Compound & Space group & Case & Theory & Remark & Result & experiment \\
\hline
CuNiCo & P4mm & - & vdW-DF-cx & doubtful: it includes the strain energy of another functional's geometry & formation enthalpy 0.10 eV/atom & - \\
PtAu2Al & I-4m2 & - & EAM (force field) & - & volume per atom 16.1 Å³/atom & - \\
AuPt₂Mo & P4/mmm & - & PBEsol & - & Debye temperature from elastic constants 291.6 K & - \\
VP2 & P6/mmm & - & SG4 & - & volume per atom 12.5 Å³/atom & - \\
SnHfO₄ & Cmmm & - & sX-LDA & - & calculated electronic band gap 4.32 eV & - \\
Rh2PdAuNi4Ge4 & I4mm & - & SOGGA & - & volume per atom 13.1 Å³/atom & - \\
Ti₅TaC₃ & P31m & - & HSE06 & - & minimum optical phonon frequency ω_min at the Γ point (imaginary modes negative) 165.1 cm-1 & - \\
VTi₃CN₃ & Pmm2 & - & SevenNet-l3i5 (machine-learned potential) & - & volume per atom 9.5 Å³/atom & - \\
Zn₃BeSe₃Te & Pmm2 & - & r2SCAN & - & calculated electronic band gap 1.90 eV & - \\
Al₂BaSiSe₆ & P1 & -1.2% biaxial strain in the (010) plane & MACE-MPA-0 (machine-learned potential) & - & strain energy per atom 1.323 meV atom⁻¹; mean biaxial stress (tension positive) -0.646 GPa & - \\
In₃ScN₄ & P-43m & - & LDA & without LO-TO splitting & maximum zone-center phonon frequency (no LO-TO splitting) 624 cm-1 & - \\
Ga₃AlN₄ & P-43m & - & PET-MAD-S 1.6 (machine-learned potential) & - & alloy formation enthalpy from the F-43m parent compounds AlN and GaN -0.437 meV atom⁻¹ & - \\
orthorhombic palladium monogermanide & - & - & r2SCAN & - & volume per atom 16.1 Å³/atom & volume 15.75 Å³/atom (diffraction) \\
MoTiW₂Se₈ & Pmm2 & +2.25% shear strain between [010] and [100] & GFN1-xTB (tight binding) & doubtful: it relaxed to a cell whose proportions differ from the given one's by over 8% & minimum optical phonon frequency ω_min at the Γ point (imaginary modes negative) 15.29 cm-1 & - \\
RhYTe & F-43m & -0.8% biaxial strain in the (111) plane & PET-MAD-S 1.6 (machine-learned potential) & - & strain energy per atom 1.228 meV atom⁻¹; mean biaxial stress (tension positive) -1.182 GPa & - \\
Ta3W2V & P4/mmm & - & r2SCAN & - & lattice parameter a 3.214 Å; c 9.565 Å; crystallographic density Dx 16.16 g/cc; average nearest-neighbor distance 2.770 Å & - \\
Ag₂MgSrSi₂ & P-3m1 & - & HSEsol & - & DOS within ~0.2 eV of EF 0.336 states/eV per atom; Voigt–Reuss–Hill shear modulus 37.34 GPa; E_Hill 94.91 GPa; C11 153.6 GPa; C12 53.20 GPa; C13 35.42 GPa & - \\
K2WO4 & I-42m & - & HSE06 & - & calculated Eg (direct) 5.972 eV & - \\
BaPtZn2Si & I4mm & - & PET-OMat-S (machine-learned potential) & - & formation enthalpy -0.48 eV/atom & - \\
AgK₃Cl₄ & Cmmm & - & G0W0+BSE & - & electron–hole binding energy of the lowest direct excitonic state 1.518 eV; index of refraction at 589 nm (excitons included) 1.704 & - \\
sodium tetrachlorozincate & Cmmm & - & r2SCAN+D3(BJ) & - & calculated Eg (direct) 4.923 eV & - \\
NbCu3 & Pm-3m & - & rVV10 & - & formation enthalpy 0.32 eV/atom & - \\
Zn₂SeTe & I-42d & - & WC & doubtful: it includes the strain energy of another functional's geometry & total-energy difference E − E_P3m1 -20.92 meV atom⁻¹ & - \\
Cd₂PbSe₃ & Imm2 & - & PBEsol & - & calculated Eg (direct) 1.596 eV & - \\